SnCdO2 (P4mm) | HSE06@PBE | theoretical energy band gap 1.12 eV
Zr3Ta3Mo2Si4 (Amm2), +2.4% shear strain between [100] and [001] | r2SCAN | density of states within about 0.4 eV of the Fermi energy 0.602 states/eV per atom | energy relative to the unstrained structure 4.302 meV/atom | shear stress 3.440 GPa
GeBi2Sb2Te7 (P-3m1), uniaxial strain ε = -4.5% along [11-20] | rev-vdW-DF2 | cell volume per atom 31.9 Å³/atom
ScGe2InTe5 (P3m1) | rVV10 (remark: doubtful) | density of states within about 0.2 eV of the Fermi energy 0.185 states/eV per atom
Y2ScInN4 (R3m), biaxially strained by -4.5% in the (0001) plane | PBEsol | mh* (harmonic average over directions) 0.414 m0 | energy relative to the unstrained structure 72.89 meV/atom | mean biaxial stress (tension positive) -21.02 GPa
hexagonal Mg2Ni (P6222), at 5 GPa | r2SCAN | cell volume per atom 15.7 Å³/atom; vs experimental value: Mg2Ni (P6222) at ambient pressure: volume 17.25 Å³/atom (diffraction)
Na4AsBr (I4/mmm), biaxially strained by -1% in the (001) plane | vdW-DF-C09 | energy relative to the unstrained structure 0.785 meV/atom | mean biaxial stress (tension positive) -0.451 GPa
wurtzite AlSb (P63mc), biaxially strained by -2% in the (10-10) plane | HSE06@PBE | theoretical minimum direct band gap 1.303 eV; vs experimental value: unstrained AlSb (F-43m): smallest direct gap 2.22 eV
ordered Mg0.5Cd0.5Se (P3m1), biaxially strained by -0.75% in the (11-20) plane | PBE | ε⊥ (normal to the (11-20) plane) 0.790 %
Hf2ZrTi2N5 (Imm2) | PBE (remark: doubtful: it includes the strain energy of another functional's geometry) | ΔEf -1.66 eV per atom
Cd2SbI (P-6m2), at 0.5 GPa | PBEsol+SOC | density of states at the Fermi level 0.370 states/eV per atom | mean magnitude of the group velocity on the Fermi surface 6.107 10⁵ m/s
Hg4SSeTe2 (P-42m), using the Cd4SSeTe2 cell parameters | PBEsol | theoretical energy band gap 0.00 eV
Mg2TiGeO6 (R3), (0001) in-plane biaxial strain of +1.6%, no out-of-plane cell relaxation | PBE | ⟨dNN⟩ 1.937 angstrom | shortest Ge–neighbor distance in the first coordination shell 1.885 angstrom | d_max from Ge to its first coordination shell 2.037 angstrom
L12 Fe3Ga (Pm-3m) | PBE | ΔEf -0.13 eV per atom
MoSe2, 2D form, biaxial in-plane strain ε = +1% | Stillinger-Weber (force field) | energy relative to the unstrained structure 2.612 meV/atom | average in-plane stress (tensile positive) 1.294 N/m
ordered In0.5Ga0.5 (C2/m) | rSCAN (remark: doubtful: it includes the strain energy of another functional's geometry) | ΔEf 0.10 eV per atom
CdTe | PET-OMAD-S (machine-learned potential) | GH 13.65 GPa | Hill Young's modulus EH 36.86 GPa | C11 51.75 GPa | C12 35.49 GPa | C44 19.32 GPa | Poisson's ratio (Voigt–Reuss–Hill average) 0.350; vs experimental value: shear modulus 13.9 GPa (polycrystal), Young's modulus 37 GPa (zincblende), C11 52.5 GPa, C12 36.81 GPa (zincblende, 298 K), C44 20.61 GPa (zinc blende, 77 K), Poisson's ratio 0.41 (zincblende)
YScN2 (P4/mmm) | PBEsol | bulk elastic modulus 186 GPa
BaCaSn2O6 (Imm2) | rigid-ion Morse (force field) (remark: without LO-TO splitting) | highest-frequency Γ mode without LO–TO splitting 843 1/cm
Hf2ZrTiO8 (C222), biaxially strained by +3.6% in the (001) plane | PBE+SOC | cell volume per atom 14.1 Å³/atom
ω-Ti | MACE-MPA-0 (machine-learned potential) | softest optical mode frequency at q = 0 (negative if unstable) 86.36 1/cm
C2SiN4 (Cc) | PBE | mean bond length between the C site and its 4 nearest neighbours 1.568 angstrom
Ba2GeO4 (Pnma), at 6 GPa | PET-OMat-S (machine-learned potential) | cell volume per atom 16.3 Å³/atom
HgS (P3221) | PBE (remark: doubtful) | mh* (harmonic average over directions) 1.453 m0
orthorhombic tridymite (SiO2) (C2221), +3% uniaxial strain along [010] | Tersoff (force field) | energy relative to the unstrained structure 4.105 meV/atom | uniaxial normal stress (compression negative) 2.889 GPa
ordered MoS1.5Se0.5 (P-3m1), biaxially strained by +1% in the (0001) plane | LDA | mh* (harmonic average over directions) 0.737 m0 | energy relative to the unstrained structure 3.173 meV/atom | mean biaxial stress (tension positive) 2.760 GPa
MgZnSiO4 (C2/m) | r2SCAN | effective mass of electrons 0.38 m0
K2Ge2CS (P3m1) | SevenNet-l3i5 (machine-learned potential) | softest optical mode frequency at q = 0 (negative if unstable) 48.78 1/cm
B3N2P (P-6m2) | rev-vdW-DF2 | lattice parameter a 2.595 angstrom | lattice constant c 19.96 angstrom | ρ 2.608 g cm⁻³ | ⟨dNN⟩ 1.643 angstrom
BiPb2SbO6 (P4/mmm), at 4 GPa | r2SCAN | density of states within about 0.2 eV of the Fermi energy 0.079 states/eV per atom
rock-salt SrS, uniaxial strain ε = +3% along [001] | PBEsol | softest optical mode frequency at q = 0 (negative if unstable) 138.0 1/cm
BaHfAl4 (F-43m), +2% biaxial strain in the (111) plane | PBEsol | density of states within about 0.2 eV of the Fermi energy 0.725 states/eV per atom